DFT results

Task: estimate the PBE result for the (0 1 0) surface plane of ordered Sc0.6In0.2Al0.2N in Imm2 (thickness t = 6.8 Å).
Answer: ionization potential 4.01 eV

Task: estimate the PBEsol+D3 result for the (11-20) surface plane of MgZnNF in P-6m2 (thickness t = 5.3 Å).
Answer: ionization potential 4.59 eV

Task: estimate the LDA result for a sheet of TiSn3S7Se in Cm (1 layer).
Answer: ionization potential 6.64 eV

Q: What does WC give for the (1 0 0) surface plane of ordered In0.8Ga0.2Sb in Imm2 (thickness t = 4.6 Å)?
A: The ionization potential is 4.73 eV.

Task: estimate the PBEsol result for the (0001) surface plane of β-silicon nitride (thickness t = 5.8 Å).
Answer: ionization potential 6.23 eV

Task: estimate the SCAN result for the (1 0 0) surface plane of NbNO in I41md (thickness t = 7.8 Å).
Answer: ionization potential 6.63 eV

Task: estimate the PBE+D3(BJ) result for an ultrathin sheet of BiSbSTe2 in R3m (3-layer slab) (remark: doubtful).
Answer: ionization potential 4.71 eV

Task: estimate the HSE06 result for an ultrathin sheet of tungsten disulfide in P63/mmc (2-layer slab).
Answer: ionization potential 5.66 eV
Experiment gives WS2 (R3m) an ionisation energy of 5.74 eV (film, 1 layer).

Task: estimate the PBE result for the (11-20) surface plane of wurtzite cadmium sulfide in P63mc (thickness t = 4.1 Å).
Answer: ionization potential 6.12 eV
When CdS (P63mc) is measured, the ionisation energy is 7.26 eV (photoemission).

Q: What does PBEsol give for a (0001) film of CO2 (about 8 Å thick, with S for the outermost O)?
A: The ionization potential is 6.09 eV.

Task: estimate the r2SCAN result for the (10-10) surface plane of wurtzite indium antimonide in P63mc (thickness t = 8.0 Å).
Answer: ionization potential 4.77 eV
Experimentally, InSb (F-43m) has an ionisation energy of 4.77 eV.

Task: estimate the HSE06@PBE result for the (11-20) surface plane of ordered Si0.5Ge0.5 in R-3m (5.9 Å film with H-terminated surfaces).
Answer: ionization potential 5.09 eV

Task: estimate the rVV10 result for an ultrathin sheet of ordered InSe0.5S0.5 in R3m (3-layer slab) (remark: doubtful).
Answer: ionization potential 5.95 eV

Q: What does r2SCAN+D3(BJ) give for the (11-20) surface of LiCuS in P63/mmc (7.8 Å film)?
A: The ionization potential is 5.61 eV.

Q: What does WC give for the (11-20) surface plane of Si3GeSn2 in P3m1 (6.1 Å film with H-terminated surfaces)?
A: The ionization potential is 4.67 eV.

Task: estimate the RPBE result for the (1 1 0) surface plane of BPC2 in P2221 (thickness t = 14.3 Å).
Answer: ionization potential 4.94 eV

Task: estimate the PBEsol result for the (1 1 0) surface plane of thortveitite (scandium disilicate) in C2/m (thickness t = 15.2 Å).
Answer: ionization potential 7.24 eV

Task: estimate the r2SCAN result for the (110) surface of γ-CuBr in F-43m (4.0 Å film).
Answer: ionization potential 4.76 eV

Q: What does HSE06@PBE give for the (1 1 0) surface plane of LiSi2N3 in Cmc21 (thickness t = 13.7 Å)?
A: The ionization potential is 6.44 eV.

Task: estimate the PBE+D3(BJ) result for an ultrathin sheet of antimony selenide in Pnma (2-layer slab).
Answer: ionization potential 4.97 eV
Experimentally, Sb2Se3 (orthorhombic, Pbnm setting, Pnma) has an ionisation energy of 5.13 eV ((100) face, XPS valence band edge and secondary electron cut-off).

Task: estimate the r2SCAN result for the (0 1 0) surface plane of Mg3Zn3SSe5 in Cm (thickness t = 18.5 Å).
Answer: ionization potential 6.31 eV

Q: What does LDA give for the (1 0 0) surface plane of ordered In0.5Al0.5N in Pna21 (thickness t = 14.3 Å)?
A: The ionization potential is 5.54 eV.

Q: What does PBE give for the (0 0 1) surface plane of baddeleyite titanium dioxide (thickness t = 7.5 Å)?
A: The ionization potential is 7.64 eV.
In the lab, TiO2 (P42/mnm) shows an ionisation energy of 7.57 eV (single crystal, (001) face, UPS work function plus XPS valence-band edge).

Task: estimate the LDA result for an ultrathin sheet of α-germanium selenide (1 monolayer).
Answer: ionization potential 4.78 eV
As measured, GeSe (orthorhombic (GeS-type, Pnma)) has an ionisation energy of 5.47 eV (photoemission).

Q: What does PBEsol give for the (010) surface of In2AlAs2Sb in Imm2 (4.3 Å film)?
A: The ionization potential is 4.77 eV.

Q: What does PW91 give for the (0001) surface plane of α-quartz silica in P3221 (thickness t = 9.1 Å)?
A: The ionization potential is 8.40 eV.
In experiments on SiO2 (amorphous), the ionisation energy is 9.4 eV.

Task: estimate the PBE result for a neutral Te-on-S antisite in a sheet of MoSTe (36-atom cell) (remark: doubtful).
Answer: ionization potential 4.51 eV

Task: estimate the r2SCAN+rVV10 result for an ultrathin sheet of PdTa2N3Br3 in Cm (1 monolayer) (remark: doubtful).
Answer: ionization potential 6.37 eV

Q: What does HSE06@PBE give for an ultrathin sheet of Bi3SbTe6 in Pm (2-layer slab)?
A: The ionization potential is 4.97 eV.

Task: estimate the PBEsol result for the (100) surface of YSc2InN4 in I-4m2 (4.6 Å film).
Answer: ionization potential 3.61 eV

Task: estimate the r2SCAN result for the (0 1 0) surface plane of lutetium tantalate in Pc (thickness t = 5.0 Å).
Answer: ionization potential 7.77 eV

Q: What does HSEsol give for an ultrathin sheet of ordered SnSe0.5S1.5 in P-3m1 (3-layer slab)?
A: The ionization potential is 7.00 eV.